{"formula": "CuAu-ordered Al0.5Ga0.5As", "sg": "#115", "xc": "MACE-MPA-0 (machine-learned potential)", "average volume per atom [Å^3/atom]": 23.6}
{"formula": "KSrCO3F", "sg": "#187", "case": "+0.75% [0001] uniaxial strain", "xc": "DFT (r2SCAN)", "lowest zone-center optical phonon frequency (negative if imaginary) [1/cm]": 70.64, "relative permittivity εr (electronic contribution, averaged over directions)": 2.244, "direction-averaged n(0)": 1.498, "birefringence (ne − no)": -0.108, "measured": "unstrained KSrCO3F (P-6m2): size of the birefringence 0.1049 (at 1064 nm, refractive indices measured at five wavelengths)"}
{"formula": "CSi5", "sg": "#12", "xc": "PET-OMat-S (machine-learned potential)", "formation energy from the elements [eV/atom]": 0.26}
{"formula": "CdZn5S6", "sg": "#156", "xc": "PET-OMAD-S (machine-learned potential)", "average volume per atom [Å^3/atom]": 20.1}
{"formula": "LiFeN", "sg": "#186", "xc": "GW (G0W0 from PBE)", "remark": "doubtful: the k-points may have missed a band edge, or a crossing of bands", "computed energy gap [eV]": 0.48}
{"formula": "In4AlBN6", "sg": "#156", "xc": "DFT (PBEsol)", "average volume per atom [Å^3/atom]": 13.1}
{"formula": "3R-indium(II) selenide", "xc": "PET-OMAD-S+D3(BJ) (machine-learned potential)", "lowest zone-center optical phonon frequency (negative if imaginary) [1/cm]": 30.56}
{"formula": "CuPt-ordered GaP0.5As0.5", "sg": "#160", "case": "+0.75% biaxial strain parallel to (0001)", "xc": "DFT (PBE)", "remark": "without LO-TO splitting", "highest optical phonon frequency at Γ [1/cm]": 336}
{"formula": "BaCaNb2O6", "sg": "P4/mmm", "case": "+3.6% shear strain between [001] and [110]", "xc": "DFT (r2SCAN)", "computed energy gap [eV]": 0.00}
{"formula": "Li2CdSnS4", "sg": "#121", "xc": "DFT (r2SCAN)", "CBM effective mass [m_e]": 0.27}
{"formula": "ZnPbBi2", "sg": "P4/mmm", "xc": "DFT (PBE)", "density of states within about 0.2 eV of the Fermi energy [states/eV per atom]": 0.504, "mean Fermi speed [10⁵ m/s]": 10.03}
{"formula": "BiSbSeTe2", "sg": "#11", "xc": "PET-OMAD-S+D3(BJ) (machine-learned potential)", "formation energy from the elements [eV/atom]": -0.24}
{"formula": "Li8WO6", "sg": "#148", "case": "-3% biaxial strain parallel to (0001)", "xc": "DFT (PBEsol)", "out-of-plane strain normal to (0001) [%]": 2.263}
{"formula": "ordered CdS0.5Se0.5", "sg": "#115", "case": "-3% biaxial strain parallel to (001)", "xc": "PET-OMat-S (machine-learned potential)", "average volume per atom [Å^3/atom]": 27.4}
{"formula": "BaFe2P2I2", "sg": "#71", "case": "FM spin arrangement", "xc": "DFT-LDA", "density of states within about 0.4 eV of the Fermi energy [states/eV per atom]": 0.609, "spin polarisation in the vicinity of the Fermi level [%]": -17.02, "maximum local spin moment [μB]": 1.113}
{"formula": "WSTe", "sg": "#164", "case": "under biaxial strain of -2.25% in the (0001) plane, other dimensions fixed", "xc": "PBE0", "computed direct band gap [eV]": 2.679}
{"formula": "ordered Ga0.25In0.25Al0.5N", "sg": "#10", "xc": "DFT-LDA", "computed direct band gap [eV]": 1.557}
{"formula": "ZrVN2", "sg": "#166", "case": "at 2 GPa", "xc": "DFT (r2SCAN)", "unit-cell parameter a [Å]": 3.113, "c-axis length [Å]": 14.73, "volumetric mass density [g/cc]": 6.859, "average nearest-neighbor distance [Å]": 2.153, "minimum first-shell distance around V [Å]": 2.130, "maximum first-shell bond length around vanadium [Å]": 2.130}
{"formula": "ordered SnCdSe0.5Te1.5", "sg": "#6", "case": "in the unit cell of Sn2Ge2SeTe3", "xc": "DFT (PBEsol)", "density of states within about 0.2 eV of the Fermi energy [states/eV per atom]": 0.221}
{"formula": "WMo5", "sg": "C2/m", "case": "+3% biaxial strain in the (100) plane", "xc": "DFT (r2SCAN)", "unit-cell parameter a [Å]": 9.377, "unit cell dimension b [Å]": 4.603, "c-axis length [Å]": 5.631, "volumetric mass density [g/cc]": 11.27, "average nearest-neighbor distance [Å]": 2.675, "minimum first-shell distance around W [Å]": 2.683}
{"formula": "Mg2Sb3AsO12", "sg": "#35", "xc": "HSE06@PBE", "computed direct band gap [eV]": 2.979}
{"formula": "GaAlAsBi", "sg": "Pmm2", "case": "+2% uniaxial strain along [001]", "xc": "PBEsol0", "remark": "doubtful: the k-mesh, or the interpolation on it, may be too coarse", "computed energy gap [eV]": 0.59}
{"formula": "scandium orthotantalate", "sg": "#115", "xc": "DFT (PBEsol)", "formation energy from the elements [eV/atom]": -3.17}
{"formula": "HfTaMn4", "sg": "#194", "xc": "DFT (PBE)", "magnetic moment per atom [Bohr magnetons per atom]": 0.00}